Simulation summary

Au<sub>4</sub>V (space group I4/mmm, tetragonal), +1.5% biaxial strain in the (001) plane; DFT-PBEsol; volume: 16.3 Å³/atom
Ag<sub>4</sub>PdRh (space group Pmmm, orthorhombic); DFT (LDA); net moment: 0.08 μB/atom
Al<sub>2</sub>Ga<sub>5</sub>P<sub>3</sub>Sb<sub>4</sub> (space group R3m, rhombohedral), +1.5% biaxial strain in the (0001) plane; DFT-PBEsol; volume: 25.5 Å³/atom
NbTaW<sub>2</sub> (space group F-43m, cubic); DFT-PBEsol; density of states within about 0.2 eV of the Fermi level: 0.672 states/eV per atom; shear modulus (Hill average): 85.34 GPa; Young's modulus (Hill average): 230.7 GPa; elastic constant C11: 403.7 GPa; elastic constant C12: 187.5 GPa; elastic constant C44: 72.80 GPa
In2GaN2As (space group P3m1); DFT-PBEsol (remark: without LO-TO splitting); top optical phonon: 581 cm-1
CsInO<sub>2</sub> (space group R3m, rhombohedral); PET-OMAD-S+D3(BJ) (machine-learned potential); shear modulus (Hill average): 39.56 GPa; Young's modulus (Hill average): 104.3 GPa; elastic constant C11: 189.2 GPa; elastic constant C12: 74.55 GPa; elastic constant C13: 37.42 GPa; elastic constant C33: 187.3 GPa
SSb (space group P-3m1, trigonal), +2.25% shear strain between [11-20] and [0001]; PBEsol+D3(BJ); calculated band gap: 0.00 eV
B<sub>2</sub>BaRh<sub>3</sub> (space group P6/mmm, hexagonal), +2% biaxial strain in the (0001) plane; DFT-HSE06; density of states within about 0.2 eV of the Fermi level: 0.226 states/eV per atom; energy relative to the unstrained cell: 14.23 meV/atom; mean in-plane stress, positive in tension: 7.996 GPa
As<sub>4</sub>MgSn<sub>2</sub>Zn (space group I-4, tetragonal), on the lattice of MgCdSn2As4; DFT-HSE06; calculated smallest direct gap: 0.609 eV
CdGaInSe<sub>2</sub>Te<sub>2</sub> (space group C2, monoclinic), at 4 GPa; HSEsol; calculated smallest direct gap: 1.848 eV
cristobalite-type AlO<sub>4</sub>P (space group I-4, tetragonal), +2.25% uniaxial strain along [100]; DFT-r2SCAN; volume: 15.9 Å³/atom; vs experimental value: unstrained AlO4P (P3121): volume 12.89 Å³/atom (diffraction)
Ge<sub>5</sub>Si<sub>3</sub>W<sub>4</sub> (space group Imm2, orthorhombic); HISS+SOC; volume: 14.1 Å³/atom
Y3Sc2In2N7 (space group I4/mmm); DFT-HSE06; calculated smallest direct gap: 1.323 eV
Si<sub>3</sub>Sn (space group P3m1, trigonal); HSE12s; calculated band gap: 0.40 eV
Hg<sub>2</sub>MgTe<sub>4</sub>Zn (space group P3m1, trigonal), +2.25% shear strain between [11-20] and [0001]; GW (G0W0 from r²SCAN); calculated smallest direct gap: 0.841 eV
AlBaPd<sub>2</sub> (space group P6<sub>3</sub>/mmc, hexagonal); DFT-PBEsol (remark: without LO-TO splitting); top optical phonon: 292 cm-1
VW<sub>3</sub> (space group P4/mmm, tetragonal); DFT-HSE06; density of states within about 0.2 eV of the Fermi level: 0.293 states/eV per atom; mean Fermi velocity: 8.009 10⁵ m/s; shear modulus (Hill average): 129.2 GPa; Young's modulus (Hill average): 339.1 GPa; elastic constant C11: 466.4 GPa; elastic constant C12: 247.9 GPa
Ag<sub>7</sub>P (space group Fm-3m, cubic); GFN1-xTB (tight binding); longitudinal speed of sound in a polycrystal: 4.149 km/s; transverse speed of sound in a polycrystal: 1.614 km/s; elastic Debye temperature: 207.2 K
Ga3AlBP5 (space group R3m); GFN1-xTB (tight binding); volume: 20.2 Å³/atom
BaTiIrGa (space group F-43m); DFT-r2SCAN; lowest optical phonon at the zone centre (negative if imaginary): 92.05 cm⁻¹
BaGeMn (space group P4/nmm, tetragonal); DFT-r2SCAN (remark: doubtful: this method may have relaxed the cell to another structure than the given one); lowest optical phonon at the zone centre (negative if imaginary): 61.51 cm⁻¹
AgCo<sub>4</sub> (space group Immm, orthorhombic); EAM (force field); volume: 12.5 Å³/atom
L12 MnZn<sub>3</sub> (space group Pm-3m, cubic); DFT-HSE06 (remark: not the ground state); density of states within about 0.2 eV of the Fermi level: 0.371 states/eV per atom; spin polarisation near the Fermi level: -44.83 %; largest spin moment on one atom: 4.185 μB; vs experimental value: MnZn3 (α): ordered moment 2.5 μB (for Mn, neutron diffraction)
BaFe2PAs (space group I4mm); PBEsol+DMFT; largest lasting moment of a d shell in the paramagnet: 0.285 μB; largest instantaneous moment of a d shell: 1.763 μB; mass enhancement of the quasiparticles: 1.458